When In₃AlP₃As in P3m1, no. 156 (+0.75% uniaxial strain along [0001]) is calculated with GLLB-SC, the electron effective mass is 0.10 mₑ. When Zn3InAlO6 in R3m (-1% biaxial strain in the (0001) plane) is calculated with DFT-PBEsol, the electron effective mass is 0.24 mₑ. We ran DFT-PBE on In2AlSb3 in Imm2 (remark: doubtful: the gap is so narrow that the bands may be inverted) and found that its electron effective mass is 0.02 mₑ. We ran DFT-PBE on Sn₂ZrTiO₆ in P4mm, no. 99 and found that its electron effective mass is 0.91 mₑ. We ran PBE+U on GeSn3O8 in Pmmm and found that its electron effective mass is 0.16 mₑ. When Mg₂SnSiN₄ in I-4, no. 82 is calculated with DFT (LDA), the electron effective mass is 0.28 mₑ. We ran DFT-PBE on Sr₂ZrTiO₆ in P4/mmm, no. 123 (remark: doubtful) and found that its electron effective mass is 0.70 mₑ. When TaSbV₂O₁₀ in P4, no. 75 (+1.6% biaxial strain in the (001) plane, other dimensions held) is calculated with DFT-PBEsol, the electron effective mass is 1.15 mₑ. We ran SCAN on InGa₂AlO₆ in R3, no. 146 (+0.5% uniaxial strain along [1-100]) and found that its electron effective mass is 0.26 mₑ. We ran DFT-PBEsol on Ga₄Al₂P₃As₃ in Cm, no. 8 (+1% uniaxial strain along [010]) and found that its electron effective mass is 0.09 mₑ. When ordered In₁.₅Ga₀.₅O₃ in R3, no. 146 is calculated with SCAN, the electron effective mass is 0.18 mₑ. We ran DFT-PBEsol on wurtzite AlSb in P63mc and found that its electron effective mass is 0.15 mₑ. When AlSb (F-43m) is measured, the electron mass is 0.3 m_e (optical). When a sheet of SnO (+4.8% uniaxial strain along a shortest lattice vector) is calculated with DFT (LDA) (remark: doubtful), the electron effective mass is 0.80 mₑ. When rutile SnO2 in P42/mnm is calculated with revTPSS, the electron effective mass is 0.18 mₑ. In the lab, it shows an electron mass of 0.3 m_e (density-of-states). We ran DFT (LDA) on B₁₂PbSn in P4/mmm, no. 123 (at 12 GPa) (remark: doubtful) and found that its electron effective mass is 0.26 mₑ. When lanthanum lutetium oxide in P3m1, no. 156 is calculated with DFT (r2SCAN), the electron effective mass is 1.16 mₑ. When Na₃LiNb₄O₁₂ in C2, no. 5 (+1.5% biaxial strain in the (001) plane) is calculated with r²SCAN+D3(BJ)-ATM, the electron effective mass is 3.34 mₑ. When FeOCl-type zirconium nitride bromide is calculated with PBE+D3(BJ) (remark: doubtful), the electron effective mass is 0.47 mₑ. We ran GLLB-SC on α-Ga2O3 in R-3c (-1% uniaxial strain along [0001]) and found that its electron effective mass is 0.27 mₑ. As measured, Ga2O3 (alpha (corundum, rhombohedral), R-3c) has an electron mass of 0.297 m_e (film, in the basal plane, infrared ellipsometry). We ran DFT-PBEsol on ScAlN2 in I41/amd and found that its electron effective mass is 0.35 mₑ. When Mg3Zn5Se8 in Pm is calculated with DFT-PBE, the electron effective mass is 0.13 mₑ. When MgZnO2 in P-3m1 is calculated with optB86b-vdW+U, the electron effective mass is 0.33 mₑ. We ran DFT (LDA) on MgCdZnO₃ in P3m1, no. 156 (+1% biaxial strain in the (11-20) plane) and found that its electron effective mass is 0.20 mₑ. When TiGeSi₂O₈ in P3m1, no. 156 (at 20 GPa) is calculated with DFT (LDA), the electron effective mass is 1.47 mₑ. We ran DFT-PBE on ordered Ta₁.₅Nb₀.₅O₅ in Amm2, no. 38 and found that its electron effective mass is 0.88 mₑ. We ran DFT (LDA) on ordered Sn₀.₂₅Ge₀.₇₅Se in Pm, no. 6 and found that its electron effective mass is 0.21 mₑ. We ran mBJ on SrPbZr₂O₆ in I-42m, no. 121 (-3% biaxial strain in the (001) plane) and found that its electron effective mass is 0.88 mₑ. We ran vdW-DF-cx on AgSbCl₄ in C2/m, no. 12 (+2% biaxial strain in the (100) plane) (remark: doubtful) and found that its electron effective mass is 0.82 mₑ. We ran PBEsol+D3 on ordered Ga₀.₅Al₀.₅N in P3m1, no. 156 and found that its electron effective mass is 0.23 mₑ. When CdZnSiTe₄ in Aem2, no. 39 is calculated with DFT-PBEsol, the electron effective mass is 0.68 mₑ. When ordered WS₀.₇₅Se₁.₂₅ in P3m1, no. 156 (+2.25% uniaxial strain along [0001]) is calculated with rev-vdW-DF2 (remark: doubtful), the electron effective mass is 0.44 mₑ. We ran DFT-PBEsol on orthorhombic gadolinium scandium oxide (+1.6% uniaxial strain along [010]) and found that its electron effective mass is 3.62 mₑ.